DFT results

CoAg (R-3m) by r2SCAN meta-GGA → volume 14 Å³/atom
ScInN2 (P4/mmm) by PET-MAD-S 1.6 (machine-learned potential) → bulk modulus 195 GPa
Hf2TiSe3Te3, two-dimensional structure, under an in-plane biaxial strain of +1.5% by r2SCAN meta-GGA → work function 5.1 eV
Ta3Mn3Sb2 (Pmm2) by PET-OMat-S (machine-learned potential) → volume 17 Å³/atom
HfZrCN (P3m1) by DFT-LDA (remark: doubtful: it includes the strain energy of another functional's geometry) → formation energy -1.4 eV/atom
InGa3TeSe3 (P3m1) by PBE+D3(BJ) → formation energy -0.4 eV/atom
LaYSc2O6 (P4/mmm) by DFT (PBE) → formation energy -3.2 eV/atom
GaScO3 (R3m) by GW (G0W0 from PBEsol) → computed smallest direct gap 3.456 eV
AgCrSSe (R3m), +0.5% uniaxial strain along [0001] by LDA+U → largest spin moment on one atom 3.224 μB
RuV2WO10 (Pmn21), +3% biaxial strain parallel to (001), zero out-of-plane strain by r2SCAN meta-GGA → mean in-plane stress, positive in tension 5.730 GPa
Fe2CoNi (P4/mmm) by DFT (PBE) (remark: doubtful) → magnetic moment 2.0 μB/atom
Sr2TiSnO6 (I4/m), [100] axis strained uniaxially by +1.6% by rigid-ion Morse (force field) (remark: doubtful: this method may have relaxed the cell to another structure than the given one; without LO-TO splitting) → highest zone-center phonon 862 cm-1
B2 YZn (Pm-3m) by WC → volume 22 Å³/atom [experiment: volume = 22.56 Å³/atom (diffraction)]
WMo3N4 (C2/m), [010] axis strained uniaxially by -1.5% by PET-OMat-S (machine-learned potential) → energy relative to the unstrained cell 3.401 meV/atom, uniaxial stress, positive in tension -7.194 GPa
MnSe (manganese selenide) (P63/mmc), at p = 16 GPa by revPBE (remark: not the ground state) → density of states within about 0.2 eV of the Fermi level 0.819 states/eV per atom, mean Fermi velocity 3.154 10⁵ m/s, spin polarisation near the Fermi level -14.39 %, largest spin moment on one atom 2.290 μB
OsSnSe (Pmn21) by vdW-DF-cx → electron effective mass 0.73 m_e
VSSe (P3m1) by PBE+D3(BJ) → density 5.160 g/cm³, mean distance to the nearest neighbour 2.395 Å, lattice constant a 3.225 Å, lattice constant c 17.36 Å, mean distance from the V site to its 6 nearest neighbours 2.403 Å
Sr2ZrTiO6 (P4/mmm) by DFT (PBE) → lattice constant a 5.725 Å, lattice constant c 4.085 Å, density 5.089 g/cm³, mean distance to the nearest neighbour 2.166 Å
α-cristobalite silica by DFT (PBE) → energy relative to the P3221 structure -7.69 meV/atom
PtMnSb (I-4m2) by DFT (PBEsol) (remark: not the ground state) → volume 19 Å³/atom [experiment: PtMnSb (F-43m): volume = 19.86 Å³/atom (diffraction)]
In3AlP2As2 (Cm), +1.5% biaxial strain parallel to (100) by DFT (PBEsol) → longest distance from In to its first shell of neighbours 2.643 Å, strain normal to the (100) plane -0.887 %
Cu4InBi (P-6m2), at p = 4 GPa by DFT (PBE) → volume 16 Å³/atom
cubic SrTiO3 (Pm-3m), +1% uniaxial strain along [001] by PET-OMat-S (machine-learned potential) (remark: without LO-TO splitting) → highest zone-center phonon 510 cm-1 [experiment: unstrained SrTiO3 (cubic perovskite, Pm-3m): highest zone-centre phonon = 544 cm⁻¹ (single crystal, 300 K, infrared ellipsometry)]
Mg5S4Te (R-3m) by DFT-LDA → density of states within about 0.2 eV of the Fermi level 0.054 states/eV per atom